When unstrained GaS (hexagonal layered, P63/mmc) is measured, the highest zone-centre phonon is 360 cm⁻¹ (300 K, Raman spectroscopy). PBE+D3(BJ) predicts that GaS [P6̄m2, no. 187] (ε_biax = +3% in the (0001) plane) (remark: without LO-TO splitting) has an ω_max(Γ) of 340 1/cm. LDA gives Ge₃Si [R3m, no. 160] (ε_biax = -2.25% in the (0001) plane) (remark: without LO-TO splitting) an ω_max(Γ) of 420 1/cm. In experiments on HfO4Si (I41/amd), the highest zone-centre phonon is 1022 cm⁻¹ (powder, Raman spectroscopy). LDA predicts that HfO₄Si [I4̄m2, no. 119] (remark: without LO-TO splitting) has an ω_max(Γ) of 822 1/cm. MACE-MPA-0 (machine-learned potential) predicts that YPdZnAl [F-43m] (on the lattice of ScPdZnAl) (remark: without LO-TO splitting) has an ω_max(Γ) of 268 1/cm. r2SCAN gives marcasite-type RuSb₂ [Pnnm, no. 58] (ε_biax = -2% in the (001) plane) (remark: without LO-TO splitting) an ω_max(Γ) of 264 1/cm. PBEsol gives a free-standing 2D crystal of NbS₂ (remark: without LO-TO splitting) an ω_max(Γ) of 388 1/cm. PBE predicts that Ni3Sn [Fm-3m] (remark: without LO-TO splitting) has an ω_max(Γ) of 221 1/cm. PET-MAD-S 1.6 (machine-learned potential) gives NbBi [I41md] (+1.6% biaxial strain in the (001) plane, other dimensions held) (remark: without LO-TO splitting) an ω_max(Γ) of 209 1/cm. PET-MAD-S 1.6 (machine-learned potential) predicts that CNNbTa [P3m1, no. 156] (remark: without LO-TO splitting) has an ω_max(Γ) of 705 1/cm. PBE predicts that AgBrClLi [P4/mmm, no. 123] (ε_biax = +1.2% in the (100) plane) (remark: without LO-TO splitting) has an ω_max(Γ) of 142 1/cm. Experimentally, Te (P3121) has a highest zone-centre phonon of 141.2 cm⁻¹ (powder, Raman). LDA gives trigonal Te [P3₁21, no. 152] (remark: without LO-TO splitting) an ω_max(Γ) of 124 1/cm. MACE-MPA-0 (machine-learned potential) predicts that Co₂Cu₂GaIn [P6̄m2, no. 187] (remark: without LO-TO splitting) has an ω_max(Γ) of 256 1/cm.